Simulation summary

WZ AlAs, under an applied pressure of 1 GPa by r²SCAN (remark: without LO-TO splitting) => highest zone-center phonon 371 cm-1 [measured: AlAs (zinc blende, F-43m) at ambient pressure: highest zone-centre phonon 363 cm⁻¹ (Raman)]
In2BiSbS6 (space group Pmn21), -0.75% biaxial strain in the (100) plane by HSE06 (remark: without LO-TO splitting) => highest zone-center phonon 338 cm-1
AlCoZnZr (space group F-43m) by HISS (remark: without LO-TO splitting) => highest zone-center phonon 283 cm-1
stannite SnCdCu2Se4 (space group I-42m), biaxially strained by -2.4% in the (100) plane by GGA-PBEsol (remark: without LO-TO splitting) => highest zone-center phonon 229 cm-1
AgYOS (space group R-3m) by GGA-PBEsol (remark: without LO-TO splitting) => highest zone-center phonon 478 cm-1
MgCu2GeSe4 (space group I-42m) by PET-MAD-S 1.6 (machine-learned potential) (remark: without LO-TO splitting) => highest zone-center phonon 285 cm-1
Al3P2As (space group I-4m2), biaxially strained by +1.5% in the (001) plane by GFN1-xTB (tight binding) (remark: without LO-TO splitting) => highest zone-center phonon 394 cm-1
ordered AuMg0.5Zn0.5 (space group P4/mmm), using the Au2AgZn cell parameters by SOGGA (remark: without LO-TO splitting) => highest zone-center phonon 255 cm-1